Within rSCAN, B2 NiMn (No. 221) (strained +4.5% in shear between [001] and [110]) is found to have a net magnetization of 2.4 μ_B/atom.
Mo$_{3}$Co (No. 123) was studied in r²SCAN, where its net magnetization equals 0.6 μ_B/atom.
Within r²SCAN0, MnSeO$_{4}$ (No. 63) (spins antiparallel between neighbouring (001) planes) is found to have a net magnetization of 0.0 μ_B/atom.
Within rev-vdW-DF2, GeReS$_{2}$Se$_{2}$ (No. 156) is found to have a net magnetization of 0.1 μ_B/atom.
Within RPBE, VMoI$_{6}$ (No. 162) is found to have a net magnetization of 0.5 μ_B/atom.
PtCoAl (No. 156) was studied in GGA-PBE, where its net magnetization equals 0.2 μ_B/atom.
Within GGA-PBE, a 2D sheet of TiVSe$_{2}$Te$_{2}$ (biaxially strained in plane by -2%) is found to have a net magnetization of 0.2 μ_B/atom.
Within GGA-PBEsol, MnFeGa$_{2}$ (No. 123) is found to have a net magnetization of 1.0 μ_B/atom.
tetragonal BiFeO$_{3}$ (+3% equibiaxial strain in (001)) was studied in LDA+U, where its net magnetization equals 0.0 μ_B/atom. In the lab, BiFeO3 (perovskite) shows a saturation moment per atom of 0.01 μB (in a saturating field, 5 K, weak ferromagnetism of canted antiferromagnet, epitaxial film, SQUID magnetometry).
Fe$_{4}$CoPt$_{3}$ (No. 139) was studied in r²SCAN, where its net magnetization equals 1.9 μ_B/atom.
Sr$_{2}$MnReO$_{6}$ (No. 225) was studied in vdW-DF-C09 (remark: doubtful), where its net magnetization equals 0.2 μ_B/atom. In experiments on Sr2MnReO6 (double perovskite, P21/c), the saturation moment per atom is 0.28 μB (4.2 K, at 5 T).
RhCo$_{2}$ (No. 164) (-1% equibiaxial strain in (0001)) was studied in GGA-PBEsol, where its net magnetization equals 1.1 μ_B/atom.
Within GGA-PBEsol, CaZrNi$_{10}$ (No. 191) is found to have a net magnetization of 0.2 μ_B/atom.
Within rev-vdW-DF2, MnTiO2Br2 (Pmm2) (+1% biaxial strain in the (001) plane) is found to have a net magnetization of 0.8 μ_B/atom.
Within WC, TiAg (No. 221) (with the lattice vectors of LuAg) is found to have a net magnetization of 0.7 μ_B/atom.
Within optB86b-vdW, L12 Ni$_{3}$Fe is found to have a net magnetization of 1.2 μ_B/atom. As measured, Ni3Fe (Pm-3m) has a saturation moment per atom of 1.183 μB (magnetic induction).
Within GGA-PBEsol, TiNbO$_{4}$ (No. 113) is found to have a net magnetization of 0.0 μ_B/atom.
Within GGA-PBE, NaRu$_{3}$Si$_{2}$ (No. 191) is found to have a net magnetization of 0.3 μ_B/atom.
Co3SeGe2S (R3m) (on the lattice of Co3SeSn2S) was studied in DFT-LDA, where its net magnetization equals 0.0 μ_B/atom.
Within GGA-PBEsol, ScBi$_{2}$FeO$_{6}$ (No. 146) (at 20 GPa) is found to have a net magnetization of 0.1 μ_B/atom.
Within GGA-PBEsol, FeCoSn$_{2}$ (No. 191) (+2.4% equibiaxial strain in (0001)) is found to have a net magnetization of 0.5 μ_B/atom.
A 2D sheet of CrGaS$_{2}$I$_{2}$ was studied in GGA-PBEsol, where its net magnetization equals 0.5 μ_B/atom.
Within WC, ZrCrN$_{2}$ (No. 166) is found to have a net magnetization of 0.5 μ_B/atom.
Within PBE+U, Li$_{6}$Ti$_{2}$CrF$_{18}$ (No. 164) is found to have a net magnetization of 0.1 μ_B/atom.